When the (0001) surface of Mn3Ge (P63/mmc) (4.2 Å film) is calculated with PBE, the calculated bandgap energy is 0.0 eV. Measurements on bulk Mn3Ge (phase not stated) find a band gap of 0 eV (a metal, no gap). When an α-Ta2C(10-10) slab (10.7 Å thick film) is calculated with r2SCAN, the calculated bandgap energy is 0.0 eV. In experiments on bulk Ta2C (P-3m1), the band gap is 0 eV (a metal, no gap). When ZrTiMoN3 (Pm) is calculated with PBE, the calculated bandgap energy is 0.0 eV. When a (010) thin film of MgZn2O3 (parent-cubic {110} orientation, thickness of about 15 Å, with replacement of the outermost zinc by cadmium) is calculated with r2SCAN, the calculated bandgap energy is 1.3 eV. When HfZrO4 (P-4m2) is calculated with PBEsol, the calculated bandgap energy is 4.2 eV. We ran HSE06 on an atomically thin sheet of TiSnS2Se2 (remark: doubtful: the run may have ended in a false, metastable or unconverged electronic or spin state) and found that its calculated bandgap energy is 0.0 eV. When Cs2PbGeIBr5 (I4mm) is calculated with PBE, the calculated bandgap energy is 0.8 eV. When a sheet of MoSSe (P63mc) (3 layers) is calculated with HSE06@PBE, the calculated bandgap energy is 0.7 eV. Experiment gives MoSSe (P3m1) an optical gap of 1.68 eV (film, 1 layer, photoluminescence). When a Ti2NbN3(001) slab (I4/mmm) (6.5 Å thick film) is calculated with PBE, the calculated bandgap energy is 0.0 eV. We ran LDA (VWN) on the (100) surface of GaAl (Aem2) (13.7 Å film) and found that its calculated bandgap energy is 0.0 eV. We ran r2SCAN on InGaO3 (R32) and found that its calculated bandgap energy is 2.0 eV. Experiment gives InGaO3 (β-Ga2O3 type, C2/m) a band gap of 3.3 eV (approximate). We ran rev-vdW-DF2 on an atomically thin sheet of Ge4SSeTe2 (Pm) (N = 2 layers) and found that its calculated bandgap energy is 0.4 eV. We ran GFN1-xTB (tight binding) on GeSi2N4 (Cc) and found that its calculated bandgap energy is 3.5 eV. We ran GW (G₀W₀@PBE) on 3C-SiC (F-43m) and found that its calculated bandgap energy is 2.2 eV. Experiment gives it a band gap of 2.3 eV (β, sphalerite, 298 K). We ran PBE+SOC on a rock-salt LaSe(001) slab (Fm-3m) (18.3 Å thick film) and found that its calculated bandgap energy is 0.0 eV. As measured, bulk LaSe (NaCl type, Fm-3m) has a band gap of 0 eV (a metal, no gap). We ran HSE06@PBE on a HfO2(010) slab (Pca21) (15.1 Å thick film) and found that its calculated bandgap energy is 5.3 eV. When bulk HfO2 (monoclinic, P21/c) is measured, the band gap is 5.7 eV.